β-GaSe [P63/mmc], -0.8% biaxial strain in the (0001) plane; vdW-DF-cx (remark: without LO-TO splitting); highest-frequency Γ mode without LO–TO splitting: 308 cm-1 [measured: unstrained GaSe (hexagonal layered (beta), P63/mmc): highest zone-centre phonon = 306.4 cm⁻¹ (single crystal, Raman scattering)]
cubic perovskite RbGeI3; DFT (PBEsol); enthalpy of formation: -0.98 eV atom⁻¹
AgAuO [Cmme], +1.6% uniaxial strain along [100]; DFT (PBEsol); d_max from Au to its first coordination shell: 1.996 angstrom; mean strain normal to the load axis: -0.670 %
cubic perovskite PbTiO3; DFT (PBEsol); unit cell dimension a: 3.918 angstrom; crystallographic density Dx: 8.367 g/cm^3; mean NN distance: 2.121 angstrom; shortest center-to-vertex distance in the O coordination polyhedron: 1.959 angstrom; d_max from O to its first coordination shell: 1.959 angstrom [measured: a = 3.97 Å (cubic); PbTiO3 (tetragonal, P4mm): density = 7.94 g/cm³ (calculated from crystal structure)]
PbSiCSn [P3m1]; DFT (PBE); V/N: 22.7 Å3/atom
GeSi3 [P-4m2], -1% biaxial strain in the (100) plane; DFT (PBE) (remark: without LO-TO splitting); highest-frequency Γ mode without LO–TO splitting: 490 cm-1 [measured: Si0.75Ge0.25 (diamond-type random alloy, Fd-3m): highest zone-centre phonon = 502 cm⁻¹ (film, 300 K, Raman scattering)]
Rb2TlBiCl6 [Fm-3m]; HSE06@PBE; calculated minimum vertical band gap: 2.375 eV
CoAuTe4 [P21/c], on the lattice of CoCuTe4; DFT (PBEsol); mean NN distance: 2.512 angstrom; mean bond length between the Au site and its 6 nearest neighbours: 2.756 angstrom
CrO3 [Ama2], +0.8% biaxial strain in the (010) plane; PBE+D3(BJ); unit cell dimension a: 5.795 angstrom; lattice constant b: 8.408 angstrom; unit cell dimension c: 4.821 angstrom; crystallographic density Dx: 2.828 g/cm^3; mean NN distance: 1.627 angstrom; shortest center-to-vertex distance in the Cr coordination polyhedron: 1.581 angstrom [measured: CrO3 (Ama2): a = 5.743, b = 8.557, c = 4.789 Å (diffraction, on the paper's own axes); unstrained CrO3 (Ama2): density = 2.8 g/cm³]
WMoS3Se [R3m]; rev-vdW-DF2; unit cell dimension a: 3.205 angstrom; unit cell dimension c: 37.47 angstrom; crystallographic density Dx: 6.800 g/cm^3; mean NN distance: 2.437 angstrom; shortest center-to-vertex distance in the Mo coordination polyhedron: 2.417 angstrom; d_max from Mo to its first coordination shell: 2.418 angstrom
Bi2FeAlO6 [R3]; DFT (PBE) (remark: doubtful); directionally averaged hole effective mass (harmonic mean): 4.956 m₀
Pd2B [I4/mcm]; DFT (PBE) (remark: doubtful: it includes the strain energy of another functional's geometry); enthalpy of formation: -0.05 eV atom⁻¹
CoNiSn4 [P4/nmm]; r2SCAN meta-GGA (remark: doubtful: it includes the strain energy of another functional's geometry); enthalpy of formation: -0.06 eV atom⁻¹
AuO2 [Cmcm]; rVV10; near-Fermi-level density of states (DOS, window half-width ≈ 0.2 eV): 0.785 states/eV per atom; G_VRH: 26.50 GPa; E_Hill: 67.41 GPa; ν_VRH: 0.272
GaAlN2 [P3m1]; PET-OMat-S (machine-learned potential); V/N: 11.2 Å3/atom
Mg2CdZnO4 [P4/mmm], +1.5% biaxial strain in the (001) plane; DFT-LDA (remark: without LO-TO splitting); highest-frequency Γ mode without LO–TO splitting: 618 cm-1
PtO2 [P63mc], -3% uniaxial strain along [1-100]; r2SCAN meta-GGA; calculated minimum vertical band gap: 2.210 eV
Al2CS [R3m], -1% uniaxial strain along [1-100]; DFT (PBE); minimum optical phonon frequency ω_min at the Γ point (imaginary modes negative): 144.2 cm-1
Mg2SSe [P3m1], at 1 GPa; HSE06@PBE; calculated E_gap: 3.76 eV
RuPtInSb [Cm], +2.4% biaxial strain in the (001) plane; r2SCAN meta-GGA; unit cell dimension a: 13.27 angstrom; lattice constant b: 4.381 angstrom; unit cell dimension c: 5.506 angstrom; crystallographic density Dx: 11.11 g/cm^3; mean NN distance: 2.694 angstrom; shortest center-to-vertex distance in the In coordination polyhedron: 2.710 angstrom
HfSTe, two-dimensional crystal, +1.2% biaxial strain in its plane; DFT-LDA; near-Fermi-level density of states (DOS, window half-width ≈ 0.2 eV): 0.169 states/eV per atom
Li2MgSb [P4/mmm]; DFT (PBE); calculated E_gap: 0.00 eV
BaCaF4 [R-3m], -0.75% biaxial strain in the (11-20) plane; MACE-MPA-0 (machine-learned potential); V/N: 17.3 Å3/atom
Ca2SrP2O8 [R-3m], +3.6% uniaxial strain along [0001], other dimensions held; PBEsol+D3(BJ); strain energy: 10.53 meV per atom; uniaxial normal stress (compression negative): 7.692 GPa